DFT results

A two-dimensional crystal of NbAlN₂Br₂ [Pm] (2-layer-thick film) was studied in rSCAN (remark: doubtful), where its VBM depth below vacuum equals 5.7 eV.
NaTl-type ZnLi (111) (film thickness 3.5 Å) was studied in DFT (LDA), where its density of states within about 0.2 eV of the Fermi energy equals 0.279 states/eV per atom.
Pb₃Hg₂CdNi₆ [P-6m2] was studied in PET-OMat-S (machine-learned potential), where its c44 equals 29.25 GPa, its maximum phonon frequency at Γ (simulation cell) equals 217.0 1/cm and its ΔE_mix vs. P-6m2 Ni₂CdPb and P-6m2 Ni₂HgPb equals -1.996 meV atom⁻¹.
Ga substituting for Fe (site 6 of 6) in Fe6CoPdNi2 [P4mm] (16.7% Ga) was studied in DFT-r2SCAN, where its density of states within about 0.4 eV of the Fermi energy equals 0.653 states/eV per atom, its spin polarization P close to the Fermi level equals -56.31 %, its net μ_spin per cell equals 17.96 μ_B and its maximum local spin moment equals 3.124 μ_B.
LaOBiTe₂ (110) [P4/nmm] (film thickness 6.4 Å) was studied in DFT-PBEsol, where its workfunction equals 3.5 eV.
TiHf₂C₃ (110) [I4/mmm] (film thickness 11.3 Å) was studied in DFT-r2SCAN, where its average distance from each atom to its closest neighbor equals 2.202 Å, its slab thickness between the outermost nuclei equals 9.155 Å and its min. internuclear distance equals 2.086 Å.
LiBC₅ (010) [Amm2] (film thickness 11.5 Å) was studied in DFT-r2SCAN (remark: doubtful: it includes the strain energy of another functional's geometry), where its E_surf equals 3.3 J m⁻².
Within vdW-DF-cx, TiGeSi (010) [Fdd2] (film thickness 4.3 Å) is found to have a workfunction of 4.3 eV.
In4Ga3BAl2Sb10 [C2] was studied in PET-OMat-S (machine-learned potential), where its mean atomic volume equals 31 Å³ per atom.
Within DFT-PBE, GaInAs₂ (010) [Cm] (film thickness 4.2 Å) is found to have a calculated electronic band gap of 1.5 eV. Experimentally, Ga0.5In0.5As (alloy) has a band gap of 0.8 eV (polycrystal, 100 K, direct, n = 5e16 to 2.5e18 cm-3, photoconductivity).
Within DFT-PBEsol, N-site Si (next to 3 Al and 1 Ga) in AlGa₄N₃P₂ [Cm] (on 1 of 9 sublattice sites) is found to have a density of states within about 0.4 eV of the Fermi energy of 0.104 states/eV per atom.
ZnSiO₃ (zinc metasilicate) [R32] was studied in PBEsol+D3(BJ), where its calculated widest DOS gap near the Fermi level EF equals 3.287 eV and its calculated energy gap between occupied and unoccupied states equals 3.287 eV.
ZrHfN₂ [P4/mmm] was studied in DFT-PBE, where its mean atomic volume equals 12 Å³ per atom.
Al₂NiRu (110) [P4/mmm] (film thickness 10.5 Å) was studied in DFT-PBEsol, where its E_surf equals 2.2 J m⁻².
Within DFT-PBE, Hf₃CN₂ (001) [I4/mmm] (film thickness 20.7 Å) is found to have an average distance from each atom to its closest neighbor of 2.251 Å, a slab thickness between the outermost nuclei of 18.43 Å and a min. internuclear distance of 2.157 Å.
A (110)-oriented surface of RbAu (rubidium auride) [Pm-3m] (film thickness 11.9 Å) was studied in DFT-PBE, where its average distance from each atom to its closest neighbor equals 3.570 Å, its slab thickness between the outermost nuclei equals 8.863 Å and its min. internuclear distance equals 3.569 Å.
Within DFT-PBE, a two-dimensional crystal of Sn₃S₅Se [R3] (3-layer-thick film) is found to have a calculated minimum direct band gap of 1.284 eV.
Within DFT-PBE, neutral antisite Ge on the Sn sublattice (next to 6 Te) in Sn₂GeSeTe₂ [P3m1] (24 atoms per supercell) is found to have a calculated widest DOS gap near the Fermi level EF of 0.364 eV and a calculated energy gap between occupied and unoccupied states of 0.364 eV.
The (010) surface of PbSO3 [P21/m] (10.8 Å film) was studied in SevenNet-0 (machine-learned potential), where its E_surf equals 0.3 J m⁻².
Within LAK, a (110)-oriented surface of TaP (tantalum monophosphide) [I4₁md] (film thickness 7.1 Å) (remark: doubtful: it includes the strain energy of another functional's geometry) is found to have an E_surf of 2.2 J m⁻².
F-site O (next to 3 Ca, 6 F and 1 Pb) in PbCa₃F₈ [Cmmm] (on 1 of 16 sublattice sites) was studied in SevenNet-l3i5 (machine-learned potential), where its substitution energy equals 3.7 eV.
The (11-20) surface of GaAlNP [P3m1] (6.9 Å film) was studied in DFT-HSE06, where its calculated minimum direct band gap equals 2.390 eV.
MoWS₂Se₂ [Cm] was studied in PBE+D3(BJ), where its mean atomic volume equals 19 Å³ per atom.
AlGaN₂ [P3m1] was studied in PBE0@PBE, where its calculated electronic band gap equals 4.5 eV.
Within PBE+D3(BJ), a two-dimensional crystal of MoNbS₄ [C2/m] (2-layer-thick film) is found to have a density of states within about 0.2 eV of the Fermi energy of 0.488 states/eV per atom.
Within r2SCANh, Sc₂CSe [R3m] is found to have a calculated widest DOS gap near the Fermi level EF of 1.527 eV and a calculated energy gap between occupied and unoccupied states of 1.527 eV.
TiZrSi₂ [Pmn2₁] was studied in DFT-PBEsol, where its density of states within about 0.2 eV of the Fermi energy equals 0.303 states/eV per atom.
Within rev-vdW-DF2, Ge-site Sb (site 1 of 4) in Ge₄SSe₃ [Pm] (dopant: Sb, 6.25%) is found to have a calculated widest DOS gap near the Fermi level EF of 0.483 eV and a calculated energy gap between occupied and unoccupied states of 0.000 eV. Experiment gives GeS0.25Se0.75 (alloy, Pnma) a band gap of 1.27 eV (nanostructure, diffuse reflectance).
Within PET-OMat-S (machine-learned potential), Si-site Ga (next to 3 C) in Si₅C₄Ge [Cm] (on 1 of 15 sublattice sites) is found to have a substitution energy of 0.6 eV.
Within DFT-r2SCAN, a (11-20)-oriented surface of Ti (titanium) [P6/mmm] (film thickness 11.4 Å) is found to have a density of states within about 0.2 eV of the Fermi energy of 1.349 states/eV per atom.
Within DFT-r2SCAN, Sb substituting for Ge in α-GeTe [R3m] (1 in 16) (remark: doubtful) is found to have a substitution energy of 0.5 eV.
Sn2Si3Ge3C2 [P3m1] was studied in AM05, where its density of states within about 0.4 eV of the Fermi energy equals 0.198 states/eV per atom.